Calculated properties

When RhPtAg in P2/m (1 + 1 superlattice) is calculated with hybrid DFT (HSE06), the volume is 15.3 Å³ per atom.
We ran DFT-PBEsol on trigonal CrMoCN in P-3m1 and found that its volume is 9.0 Å³ per atom.
When orthorhombic LaAuCuGaSn in Pma2 (SL with (m, n) = (2, 2)) is calculated with DFT-PBEsol, the volume is 20.5 Å³ per atom.
When TiS in P63/mmc is calculated with PET-MAD-S 1.6 (machine-learned potential), the volume is 14.9 Å³ per atom. As measured, it has a volume of 15.18 Å³/atom (diffraction).
When orthorhombic ordered Zr0.5Ti0.5Si in Pmmm is calculated with DFT-PBEsol, the volume is 15.8 Å³ per atom.
When trigonal ordered Mg0.5Zn0.5O in P3m1 (SL with (m, n) = (1, 1)) is calculated with hybrid DFT (HSE06), the volume is 11.9 Å³ per atom.
When monoclinic YBiO4 in C2/c is calculated with DFT-PBEsol, the volume is 13.1 Å³ per atom.
When MoNi3Pd4 in P-4m2 is calculated with PET-OMat-S (machine-learned potential), the volume is 13.7 Å³ per atom.
We ran DFT-PBEsol on trigonal Ba2H2O2BrCl in P3m1 (SL with (m, n) = (1, 1)) and found that its volume is 22.0 Å³ per atom.
When LiBaCaCuO4 in Pmm2 (2 + 2 superlattice) is calculated with hybrid DFT (HSE06), the volume is 13.4 Å³ per atom.
We ran SevenNet-l3i5 (machine-learned potential) on tetragonal CeSeCl in P4/nmm and found that its volume is 24.6 Å³ per atom.
We ran N12 on BaSrGaNbO6 in R-3m (2 + 2 superlattice) and found that its volume is 12.5 Å³ per atom.